DFT results

Compound & Space group & System & measured & Functional & Remark & Result \\
\hline
Ni3Sc5 & P63/mcm & - & - & r2SCAN meta-GGA & - & mass density 4.65 g cm⁻³; cohesive energy per atom 4.57 eV atom⁻¹; density of states at the Fermi level 0.943 per eV per atom \\
Ta5B2C4 & P-6m2 & rich: C & - & r2SCAN meta-GGA & - & surface formation energy of the most favourable termination of the easiest face at the C-rich extreme 2.89 J/m2; work function Φ for the most stable facet and termination at the C-rich limit 6.40 eV \\
Pd3Ni5 & P4/mmm & - & - & r2SCAN meta-GGA & the magnetic order is undecided & net spin moment 0.56 Bohr magnetons per atom \\
Zn9Ni3Zr & C2/m & - & - & r2SCAN meta-GGA & - & E_f -0.26 eV atom⁻¹ \\
MoW2S6 & Cmcm & - & - & r2SCAN+D4 & - & mass density 6.65 g cm⁻³; formation energy ΔEcp relative to the most competing phases -3 meV atom⁻¹ \\
Bi2MnY & P63/mmc & - & - & r2SCAN meta-GGA & - & mean atomic volume 27.8 A^3/atom \\
Pb2Zr & P6222 & (0001) surface plane & - & r2SCAN meta-GGA & - & work function φ 3.91 eV \\
Pd3Pb3Bi4 & I422 & no spin & - & r2SCAN+rVV10 & - & E_f -0.17 eV atom⁻¹ \\
MoNiO4 & P-1 & - & MoNiO4 (C2/m): ordered moment = 1.62 μB (for Ni, 1.5 K, neutron powder diffraction) & r2SCAN+U+rVV10 & the magnetic order is undecided & maximum on-site magnetic moment 1.69 μB; magnetisation μ0M 0.32 T; energy gain of the FM state over the most stable alternative spin configuration -1 meV per magnetic atom \\
Nb2TiB6 & R-3m & - & - & r2SCAN meta-GGA & - & bulk modulus B 270 GPa \\
Pb3Hg & Pm-3m & (111) surface plane & - & r2SCAN meta-GGA & - & work function φ 3.90 eV \\
LiSbP2O8 & C2/m & (001) surface plane & - & r2SCAN meta-GGA & - & γ_surf 0.34 J/m2 \\